Formula & Space group & Case & Theory & Calculated band gap [eV] & experimental value \\
\hline
NiY$_{3}$ & Pnma & (001)-oriented surface, 9.4 Å film & r²SCAN & 0.0 & bulk NiY3 (Pnma): band gap = 0 eV (metallic, no gap) \\
AlB$_{2}$N$_{2}$P & I$\bar{4}$m2 & (100)-oriented surface, 7.4 Å film & HSE & 1.0 & - \\
PtCaSi & P2$_{1}$/c & - & r²SCAN & 0.0 & - \\
Al$_{2}$Ga$_{2}$Co$_{3}$ & R$\bar{3}$m & (0001)-oriented surface, 6.4 Å film & HSE & 0.0 & - \\
Zn$_{2}$AuTi & - & (110)-oriented film, about 9 Å thick, with Ag for the outermost Zn & GGA-PBEsol & 0.0 & - \\
HfBaP$_{2}$ & C2/m & - & r2SCAN+rVV10 & 0.0 & - \\
TaHfB$_{4}$ & P6/mmm & (11$\bar{2}$0)-oriented surface, 9.3 Å film & DFT-LDA & 0.0 & - \\
Cu$_{2}$IrMg$_{4}$ & - & (0001)-oriented film, about 14 Å thick (on the ordered crystal's own axes) & HSE & 0.0 & - \\
BiAgSrBa & F$\bar{4}$3m & (110)-oriented surface, 11.5 Å film & HSE & 0.3 & - \\
NiIr$_{3}$ & - & (100)-oriented film, about 8 Å thick, with Ru for the outermost Ir & HSE & 0.0 & - \\
AlCe & Cmcm & - & BEEF-vdW & 0.0 & - \\
Zn$_{3}$HgBe$_{2}$S$_{6}$ & C2 & (100)-oriented surface, 16.7 Å film & HSE & 3.2 & - \\
Sc$_{5}$Sb$_{4}$S & I4/mmm & - & r2SCAN+SOC & 0.0 & - \\
NiCo$_{2}$ & I4$_{1}$/amd & (001)-oriented surface, 10.3 Å film & GGA-PBEsol & 0.0 & - \\
Sc$_{2}$MgN & P6$_{3}$/mmc & (10$\bar{1}$0)-oriented surface, 13.9 Å film & DFT-LDA & 0.0 & - \\
AlZn$_{3}$Ag$_{3}$ & P6$_{3}$/m & - & GGA-PBEsol & 0.0 & - \\
Tl$_{2}$Na$_{3}$Br$_{5}$ & C2/m & (100)-oriented surface, 18.9 Å film & HSE & 4.2 & - \\
SrSiV2O8 & P-3 & (10-10) surface, 9.2 Å film & BEEF-vdW & 2.8 & - \\
InAl4P4As & Imm2 & (010) surface, 7.9 Å film & HSEsol+SOC & 1.4 & - \\
Al$_{2}$GeSe & I$\bar{4}$2d & (110)-oriented surface, 8.1 Å film & r²SCAN & 1.1 & - \\
Ca$_{8}$PN$_{4}$ & F$\bar{4}$3m & (001)-oriented surface, 15.7 Å film & r²SCAN & 0.0 & - \\
Y5PdIn4 & P4/mmm & (101) surface, 13.8 Å film & r²SCAN & 0.0 & - \\
Sn$_{2}$Zn$_{2}$P$_{3}$Sb & P1 & - & GGA-PBEsol & 0.3 & - \\
In$_{2}$IrLa & Cmcm & (001)-oriented surface, 4.1 Å film & HSE & 0.0 & - \\